Simulation summary

PBE run on Sm2Co6NiSi4 [R-3m] finished: V/N = 16.1 Å^3/atom
PBE run on ordered Ga2P0.5Sb0.5Bi [I-42m], [001] axis strained uniaxially by +1.5% finished: V/N = 29.2 Å^3/atom
PBE+D3(BJ) run on ordered In0.5Ga0.5Se [P-6m2] finished: V/N = 26.9 Å^3/atom
PET-OMat-S (machine-learned potential) run on ordered SrHf0.5Zr0.5O3 [Amm2], under 4 GPa pressure finished: V/N = 14.0 Å^3/atom
LDA run on rock-salt SnS [Fm-3m] finished: V/N = 23.4 Å^3/atom [experimental value: volume = 24.39 Å³/atom (diffraction)]
PET-OMAD-S (machine-learned potential) run on ordered Ge0.375Si0.625 [Cm], [100] axis strained uniaxially by +3% finished: V/N = 21.3 Å^3/atom
PBEsol+U run on CoSO4 [Cmcm], at 4.5 GPa finished: V/N = 10.4 Å^3/atom [experimental value: CoSO4 (Pnma) at ambient pressure: volume = 11.45 Å³/atom (diffraction)]
PET-MAD-S 1.6 (machine-learned potential) run on rutile SnO2 [P42/mnm] finished: V/N = 12.1 Å^3/atom [experimental value: volume = 11.91 Å³/atom (diffraction)]
PBE+D3(BJ) run on W2Mo2S3Se5 [P3m1] finished: V/N = 18.8 Å^3/atom
MACE-MPA-0 (machine-learned potential) run on Ru2FeNi [C2/m], +2.4% (001) biaxial strain finished: V/N = 13.2 Å^3/atom
PW91 run on CuAu-ordered Ga0.5Al0.5As [P-4m2] finished: V/N = 23.7 Å^3/atom
PBE run on YInN2 [P4/mmm], -1% uniaxial strain along [110] finished: V/N = 13.9 Å^3/atom
PET-OMat-S+D3(BJ) (machine-learned potential) run on Y3Sc4N7 [C2/m], -3.6% (001) biaxial strain finished: V/N = 11.9 Å^3/atom
r2SCAN run on cubic lanthanum aluminate [Pm-3m] finished: V/N = 10.9 Å^3/atom [experimental value: volume = 11.11 Å³/atom (diffraction)]
PBE run on α-zirconium finished: V/N = 23.4 Å^3/atom [experimental value: volume = 23.28 Å³/atom (diffraction)]
r2SCAN run on 4H-SiC [P63mc], +3% biaxial strain in the (0001) plane finished: V/N = 11.0 Å^3/atom [experimental value: unstrained SiC (R3m): volume = 10.33 Å³/atom (diffraction)]
SevenNet-0 (machine-learned potential) run on ordered Ge0.5Si2Sn0.5C2 [P3m1], +1.6% (11-20) biaxial strain finished: V/N = 13.7 Å^3/atom
PET-MAD-S 1.6 (machine-learned potential) run on Al4SbPAs2 [Pm], -0.75% uniaxial strain along [001] finished: V/N = 23.8 Å^3/atom
PET-OMat-S (machine-learned potential) run on Cd2Bi [Fd-3m] finished: V/N = 26.1 Å^3/atom
GFN1-xTB (tight binding) run on InAl3PAs3 [Pm] finished: V/N = 22.6 Å^3/atom
PET-OMAD-S+D3(BJ) (machine-learned potential) run on ordered GaTe0.5Se0.5 [R3m], -2.4% (0001) biaxial strain finished: V/N = 24.6 Å^3/atom
PBE+D3(BJ) run on HfSnPtSe6 [P3m1], [1-100] axis strained uniaxially by +2% finished: V/N = 23.5 Å^3/atom
revPBE run on ordered Cd0.5Zn0.5O [P3m1] finished: V/N = 15.0 Å^3/atom
PET-MAD-S 1.6 (machine-learned potential) run on Sc2LuAlO6 [P-6m2], under 6 GPa pressure finished: V/N = 11.5 Å^3/atom
PBE run on TiSi3O8 [C2] finished: V/N = 16.0 Å^3/atom
TPSS run on Li2AgSn [F-43m], under 10 GPa pressure finished: V/N = 15.1 Å^3/atom [experimental value: Li2AgSn (F-43m) at ambient pressure: volume = 17.58 Å³/atom (diffraction)]
optB88-vdW run on ScGaN2 [P4/mmm], +0.8% uniaxial strain along [110] finished: V/N = 10.8 Å^3/atom
PET-OMat-S (machine-learned potential) run on ordered LiTa0.5Nb0.5O3 [R3], +0.75% (0001) biaxial strain finished: V/N = 11.0 Å^3/atom
r2SCAN run on CuZnO2 [P3m1] finished: V/N = 11.5 Å^3/atom
PBEsol run on B3AlP2Sb2 [Amm2] finished: V/N = 16.9 Å^3/atom
PBE run on Ta2TiC3 [P-3m1], -1.5% (11-20) biaxial strain finished: V/N = 10.7 Å^3/atom
PBEsol run on pyrochlore cadmium pyrotantalate, [110] axis strained uniaxially by +2% finished: V/N = 12.9 Å^3/atom [experimental value: unstrained Cd2Ta2O7 (Fd-3m): volume = 12.71 Å³/atom (diffraction)]